Computed values

Compound & Symmetry & System & Theory & Remark & Result & experiment \\
\hline
CsGaS2-mC16 & - & - & r2SCAN & doubtful & electron band mass 0.33 m₀ & - \\
SrBaZr2O6 & P4/mmm, No. 123 & - & MACE-MPA-0 (machine-learned potential) & - & mean atomic volume 15 A^3/atom & - \\
CsKTe3 & Cmc2_1, No. 36 & (110) surface plane, 6.9 Å film & PBE+D3 & - & IP 4.3 eV & - \\
ScIn2AlN4 & Pmm2, No. 25 & - & SevenNet-0 (machine-learned potential) & - & mean atomic volume 12 A^3/atom & - \\
Co2NiSi6 & I4/mmm, No. 139 & (100) surface plane, 7.6 Å film & PBE & - & work function Φ 5.0 eV & - \\
TiTaNbC3 & P-3m1 & - & LAK & - & mean density of states in a window of roughly ±0.4 eV centred on EF 0.289 states/eV per atom & - \\
YHf2B6 & R-3m, No. 166 & - & PBEsol & - & aggregate compressional wave velocity VP 7.630 km/s; vt (polycrystal) 4.970 km/s; Debye temperature ΘD from the average sound velocity 744.2 K & - \\
PtNiCuAl3 & P4mm, No. 99 & neutral Ni-on-Cu antisite (Ni_Cu), 24-atom cell & PBEsol & - & mean density of states in a window of roughly ±0.4 eV centred on EF 0.305 states/eV per atom & - \\
cotunnite-type SrH2 & Pnma, No. 62 & (001) surface plane, 10.8 Å film & rSCAN & - & theoretical Eg^dir 3.561 eV & - \\
Co2Pd & Immm, No. 71 & - & PBEsol & - & mean atomic volume 12 A^3/atom & - \\
SnGe5Si10 & P1, No. 1 & - & GFN1-xTB (tight binding) & - & mean atomic volume 23 A^3/atom & - \\
K3SbS4 & I-43m, No. 217 & (001) surface plane, 7.7 Å film & PW91 & - & theoretical electronic band gap 2.3 eV & - \\
CdMgTe2 & P3m1 & (11-20) surface, 9.1 Å film & HSE06@PBE & - & theoretical Eg^dir 2.817 eV & - \\
NiIn4 & Ccce, No. 68 & - & PBE & - & mean density of states in a window of roughly ±0.2 eV centred on EF 0.500 states/eV per atom & - \\
Ca2CdGe & Fmmm, No. 69 & - & PBE & - & lattice parameter along the a axis 7.964 Å; b-axis lattice constant 10.16 Å; lattice parameter c 10.20 Å & - \\
HfSiSn2O8 & Immm, No. 71 & - & PBE & - & formation energy per atom -2.3 eV atom⁻¹ & - \\
orthorhombic GeSe & - & sheet, 2 layers & GLLB-SC & - & theoretical electronic band gap 1.7 eV & GeSe (Pnma): band gap = 1.26 eV (nanostructure, 4 layers, diffuse reflectance) \\
rutile MoO2 & P42/mnm & (001) surface, 5.4 Å film & r2SCAN & - & work function Φ 4.0 eV & MoO2 (P21/c): work function = 5.9 eV (photoemission spectroscopy) \\
Li2TaNbN4 & C2/m, No. 12 & - & LDA & - & shortest interatomic distance 2.076 Å & - \\
CsW3O9 & P6/mmm & neutral O vacancy (4-fold site), 26-atom cell & PBE & - & mean density of states in a window of roughly ±0.4 eV centred on EF 0.174 states/eV per atom & - \\
α-quartz GeO2 & P3121 & (0001) surface, 9.5 Å film & PBE+D3(BJ) & doubtful: it includes the strain energy of another functional's geometry & surface energy γ 1.0 J/m² & - \\
rock-salt CsF & - & (110) surface plane, 12.6 Å film & PBEsol & - & IP 5.2 eV & - \\
Ga2AlInO6 & R3 & Cd substituting for Ga (site 2 of 2), 1 in 8 & PBE+D3 & doubtful: it includes the strain energy of another functional's geometry & substitutional energy 3.4 eV & - \\
vacancy-ordered double perovskite Cs2SnCl6 & Fm-3m, No. 225 & - & r2SCAN & - & mean atomic volume 32 A^3/atom & volume = 30.97 Å³/atom (diffraction) \\